Simulation summary

We ran r²SCAN on CsLiS (P213) and found that its electronic contribution to the dielectric constant from r2SCAN is 3.73. We ran r2SCAN+rVV10 on SnSe (P3m1) and found that its calculated monolayer Eg,dir − Eg is 0.24 eV, its ionisation energy of a free-standing layer is 6.10 eV, its vacuum level difference across the freestanding monolayer is 0.72 eV, its calculated bandgap difference ΔEg (isolated layer minus bulk crystal) is 2.57 eV and its net magnetic moment per unit area of a freestanding monolayer is 0 μB per nm². When Li4Ni3Fe4O11 (C2/m) (transition: Néel) is calculated with r2SCAN+U linear response, Monte Carlo, the T_N (linear response) is 335 K. Experimentally, CsF (Fm-3m) has a formation enthalpy of -554.8 kJ/mol (298 K, thermochemical table). We ran r2SCANh on rock-salt CsF (Fm-3m) and found that its E_form is -2.9 eV per atom.